Computed values

Calculations on scheelite-type calcium tungstate with HSE06 yield a V/N of 13.2 Å3/atom. Measurements on it find a volume of 13.02 Å³/atom (298 K, diffraction).

With PET-MAD-S 1.6 (machine-learned potential), we obtain for TiNH [P4/nmm] a V/N of 9.6 Å3/atom.

Calculations on PdV [Pnma, #62] with PBEsol yield a V/N of 13.7 Å3/atom.

Calculations on Fe₆NiPt₅ [Immm, #71] with EAM (force field) yield a V/N of 12.5 Å3/atom.

With r²SCAN, we obtain for ScTa2Ru [Immm] a V/N of 17.4 Å3/atom.

Calculations on SeSnTe [Pnma, #62] with PBEsol yield a V/N of 31.3 Å3/atom.

Calculations on Sr2Pt2GaSn3 [P1] with PET-MAD-S 1.6 (machine-learned potential) yield a V/N of 24.5 Å3/atom.

Calculations on Mo₅V₄ [I4/mmm, #139] with PET-OMat-S (machine-learned potential) yield a V/N of 14.7 Å3/atom.

With r²SCAN+D3(BJ), we obtain for MgO₂Sc₆Zn [Fm3̄m, #225] a V/N of 16.9 Å3/atom.

With PBEsol, we obtain for Ag₂GeS₄Sr [I222, #23] a V/N of 21.7 Å3/atom.

With PBEsol, we obtain for RuRh4Pt4 [I4/mmm] a V/N of 14.2 Å3/atom.

Calculations on F₁₈OsRu₂Zn₃ [P3, #143] with SOGGA (remark: doubtful: the cell isn't fully relaxed) yield a V/N of 12.8 Å3/atom.